Simulation summary

Crystal, Space group, System, Theory, Remark, Result, observed
RbZn4As3, P4/mmm, -, HSE06, -, computed Eg (direct) 0.715 eV, "band gap 0.58 eV (polycrystal, Arrhenius fit of intrinsic resistivity above 595 K)"
WMoS2Te2, -, sheet, PBEsol, -, computed energy gap 1.06 eV, -
W2MoSi6, C2/m, under biaxial strain of -4.5% in the (001) plane, PBE, -, "electronic DOS in a window of about ±0.2 eV centered on the Fermi energy 0.116 states/eV per atom; total energy per atom referenced to zero strain 97.59 meV/atom; average in-plane normal stress (+ tensile, − compressive) -27.19 GPa", -
RbFeGaF6, Imma, -, PBE+U, -, magnetic moment per atom 0.00 Bohr magnetons per atom, -
PtCo3GeSi3, Pm, +1.2% biaxial strain in the (001) plane, PBEsol, doubtful: it includes the strain energy of another functional's geometry, total energy per atom referenced to zero strain 8.595 meV/atom, -
Co3IrSi8, Cmmm, external pressure of 4 GPa, PBEsol, -, electronic DOS in a window of about ±0.4 eV centered on the Fermi energy 0.336 states/eV per atom, -
HfNbN2, P-6m2, -, PET-OMAD-S (machine-learned potential), -, second-order elastic constant C44 126.6 GPa; isotropic Poisson ratio (VRH) 0.278; vL (polycrystal) 6.267 km/s; polycrystalline transverse sound velocity 3.475 km/s; elastic Debye temperature θD 520.1 K, -
Cu2ScGaO4, P-3m1, -, SevenNet-0+D3(BJ) (machine-learned potential), -, lowest Γ-point phonon frequency excluding acoustic modes (imaginary reported as negative) 36.24 1/cm, -
CoRu2NiSi4, Pm, -, PBE, -, D_calc 6.967 g cm⁻³; mean distance to the closest neighbouring atom 2.358 Å; length of lattice vector a 5.522 Å; unit-cell edge length b 2.984 Å; length of lattice vector c 6.250 Å; β angle of the conventional unit cell 90.13 deg, -
ZrTi2SnS8, -, "sheet, +2% biaxial strain in its plane", MS2, -, E_vac − E_CBM 5.77 eV, -
Mg7ZnO8, P2/m, external pressure of 3 GPa, PBE+D3(BJ), -, electron effective mass m* 0.34 mₑ, -
CaCuP, P6_3/mmc, under biaxial strain of -0.75% in the (0001) plane, PET-MAD-S 1.6 (machine-learned potential), -, mean atomic volume 18.1 Å³ per atom, -
TiSnNbS6, P3m1, +1% uniaxial strain along [11-20], LDA, -, computed energy gap 0.00 eV, -
GaBN2, Pmm2, -, LDA, -, mean atomic volume 10.9 Å³ per atom, -
Sr3Zr3In2N2, P-4m2, -, PBE, -, computed energy gap 0.00 eV, -
TiO2 (titanium(IV) oxide), P4_2/nmc, -, PBEsol, without LO-TO splitting, top zone-centre optical mode 674 1/cm, "TiO2 (rutile, P42/mnm): highest zone-centre phonon 826 cm⁻¹ (single crystal, B2g mode)"